Computed values

With rigid-ion Morse (force field), we obtain for TiO2 in Fd-3m (+3% biaxial strain in the (001) plane) a strain energy E_s of 8.205 meV/atom and an average in-plane normal stress (+ tensile, − compressive) of 1.876 GPa.

Calculations on orthorhombic In2O3 in #62 with GGA-PBE yield a volume per atom of 12.7 Å³/atom. Experimentally, In2O3 (R-3c) has a volume of 12.61 Å³/atom (diffraction).

Calculations on monoclinic Ga2AgNaS4 in #12 (under 1 GPa pressure) with GGA-PBEsol yield a volume per atom of 17.6 Å³/atom.

With WC, we obtain for monoclinic CdSnTeSe in #5 a DOS near E_F (about ±0.2 eV) of 0.220 states/eV per atom.

Calculations on zinc-blende GeC with GGA-PBEsol yield a relative permittivity ε_r (electronic contribution, averaged over directions) of 7.955, a static refractive index n(0) averaged over directions of 2.820 and a birefringence n_∥ − n_⊥ relative to the optic axis of 0.000.

Calculations on orthorhombic Al8Cu3Ni2Co3 in #25 (under 10 GPa pressure) with r²SCAN yield a DOS near E_F (about ±0.4 eV) of 0.297 states/eV per atom, a DOS spin polarization near E_F of 11.93 % and a maximum local spin moment of 0.637 Bohr magnetons.

With GGA-PBEsol, we obtain for tetragonal Na2Mg3P2S in #123 (ε_biax = -2.4% in the (001) plane, all other strains zero) a mean nearest-neighbour (NN) spacing of 2.574 angstrom, a smallest first-neighbour distance of sodium of 2.655 angstrom and a distance from Na to its farthest first-shell neighbor of 3.253 angstrom.

With GGA-PBE, we obtain for monoclinic Ni2NbTiSi4 in #10 a ΔH_f of -0.45 eV per atom.

Calculations on W3MoGeSi7 in Pmm2 (+1.5% shear strain between [001] and [010]) with r²SCAN yield a DOS near E_F (about ±0.4 eV) of 0.109 states/eV per atom, a strain energy E_s of 2.007 meV/atom and a tangential stress of 3.153 GPa.

With r2SCAN+D3(BJ)-ATM, we obtain for triclinic ZrHf2Ge3N8 in #1 (at the lattice parameters of Hf2ZrSi3N8) an electron band mass of 1.19 mₑ.

With PET-OMat-S (machine-learned potential), we obtain for trigonal Ni3PdCo2 in #156 (biaxially strained by -4.5% in the (0001) plane) a volume per atom of 10.9 Å³/atom.

With GFN1-xTB (tight binding), we obtain for monoclinic ordered Si2.5Ge0.5N4 in #9 (shear strain of +2.25% between the [001] and [010] directions) a hole effective mass (harmonic mean over directions) of 2.433 mₑ, a strain energy E_s of 1.504 meV/atom and a tangential stress of 1.841 GPa.

Calculations on cubic RhRu3N in #221 with PET-OMat-S (machine-learned potential) (remark: without LO-TO splitting) yield a highest phonon wavenumber at q = 0 (without LO–TO splitting) of 357 1/cm.

With MS2, we obtain for rhombohedral CuSbS2 in #166 (remark: doubtful: it includes the strain energy of another functional's geometry) a ΔH_f of -0.06 eV per atom. In experiments on CuSbS2 (Pnma), the formation enthalpy is -119 kJ/mol (298 K, EMF).

With r²SCAN, we obtain for Sc3BN4 in Pm a theoretical band gap E_g of 0.96 eV.

With BLYP, we obtain for rhombohedral AlCu2Ag2 in #160 (uniaxially strained by +3.6% along [0001]) (remark: doubtful: the k-mesh, or the interpolation on it, may be too coarse) a DOS near E_F (about ±0.2 eV) of 0.297 states/eV per atom.

With GGA-PBEsol, we obtain for an atomically thin sheet of MnBr2 (remark: not the ground state) a net magnetization of 1.67 μB/atom.

Calculations on tetragonal InZnAg6 in #123 with GGA-PBEsol (remark: doubtful: it includes the strain energy of another functional's geometry) yield a ΔH_f of -0.03 eV per atom.

With GGA-PBEsol, we obtain for β-Si3N4 in #176 (biaxially strained by +0.75% in the (11-20) plane) a wavenumber of the lowest-lying optical phonon at the Brillouin zone centre (negative if imaginary) of 172.5 1/cm, a relative permittivity ε_r (electronic contribution, averaged over directions) of 4.323 and a static refractive index n(0) averaged over directions of 2.079. When unstrained Si3N4 (P63/m) is measured, the electronic permittivity is 4. When unstrained Si3N4 (β, P63/m) is measured, the refractive index is 2.05 (at 589 nm, in the basal plane).

Calculations on alpha-cristobalite SiO2 in #92 (uniaxially strained by -1.5% along [001]) with GGA-PBE (remark: doubtful) yield a wavenumber of the lowest-lying optical phonon at the Brillouin zone centre (negative if imaginary) of 55.68 1/cm.

Calculations on orthorhombic SnGaAg2Cu4 in #38 (biaxially strained by +2% in the (010) plane) with r²SCAN yield a DOS near E_F (about ±0.2 eV) of 0.261 states/eV per atom, a strain energy E_s of 2.537 meV/atom and an average in-plane normal stress (+ tensile, − compressive) of 1.100 GPa.

With DFT-LDA, we obtain for Ba2NiVO6 in P4/mmm (remark: doubtful) a volume per atom of 11.5 Å³/atom.

With SevenNet-l3i5 (machine-learned potential), we obtain for orthorhombic HfGe2SiO8 in #47 a VRH shear modulus G of 116.6 GPa and a Hill Young's modulus E_H of 297.6 GPa.

Calculations on orthorhombic Ta2O5 in #65 (biaxially strained by +1.5% in the (001) plane) with SCAN yield a hole effective mass (harmonic mean over directions) of 2.250 mₑ.